DFT results

r2SCAN meta-GGA run on Ta14NbIr (Cmmm) finished: volume = 18 Å³/atom
r²SCAN+rVV10 run on K3Pm3NpS8 (R-3m) finished: volume = 29 Å³/atom
r2SCAN meta-GGA run on Ca2AgRuO6 (R3) finished: volume = 13 Å³/atom
r²SCAN+U run on CeMn2Ge4O12 (P4/nbm) finished: volume = 13 Å³/atom
r2SCAN meta-GGA run on K2HF (R-3m) finished: volume = 20 Å³/atom
r²SCAN+rVV10 run on Fr2AuCl4 (P4/mmm) finished: volume = 39 Å³/atom
r2SCAN meta-GGA run on LaCm2N3 (C2/m) finished: volume = 17 Å³/atom
r2SCAN meta-GGA run on Pt12Zn3Ge (P4/mmm) finished: volume = 15 Å³/atom
r2SCAN meta-GGA run on MgNb3Co8 (P3m1) finished: volume = 13 Å³/atom
r2SCAN meta-GGA run on YbRhF6 (Fm-3m) finished: volume = 17 Å³/atom
r2SCAN meta-GGA run on CaLa3Rh2 (C2/m) finished: volume = 32 Å³/atom
r2SCAN meta-GGA run on Mn2Pd8Ga (Immm) finished: volume = 15 Å³/atom
r2SCAN meta-GGA run on L21 ScCo2Ge finished: volume = 13 Å³/atom
r²SCAN+rVV10 run on BaCaAu2Sb2 (P-3m1) finished: volume = 28 Å³/atom
r²SCAN+rVV10 run on Y4AuTe2Se (P2/m) finished: volume = 27 Å³/atom
r2SCAN meta-GGA run on Ag8GaAl4 (Amm2) finished: volume = 17 Å³/atom
r2SCAN meta-GGA run on Ca2Au3 (P4/mbm) finished: volume = 23 Å³/atom
r2SCAN meta-GGA run on Li2Ga2Se3S (C2) finished: volume = 22 Å³/atom
r²SCAN+U run on MnSnO3 (Pnma) finished: volume = 11 Å³/atom [expt.: MnSnO3 (R-3): volume = 12.02 Å³/atom (diffraction)]
r²SCAN+rVV10 run on Ba2RhAs (Amm2) finished: volume = 30 Å³/atom
r2SCAN meta-GGA run on La2Ni4InAl (P-3m1) finished: volume = 19 Å³/atom
r2SCAN meta-GGA run on IrNb4S8 (P6_3/mmc) finished: volume = 18 Å³/atom
r2SCAN meta-GGA run on NaLi2PbF8 (P2/m) finished: volume = 12 Å³/atom
r2SCAN meta-GGA run on Y8C3NS4 (R-3m) finished: volume = 19 Å³/atom